ErPt (Pnma): theory against experiment

Formation energy: expt.: -237 kJ/mol, or -1.23 eV/atom (formation enthalpy, powder, direct synthesis calorimetry) | calculated: PET-OMat-S (machine-learned potential) -1.295 eV/atom; r²SCAN -1.438 eV/atom; GGA-PBEsol -1.148 eV/atom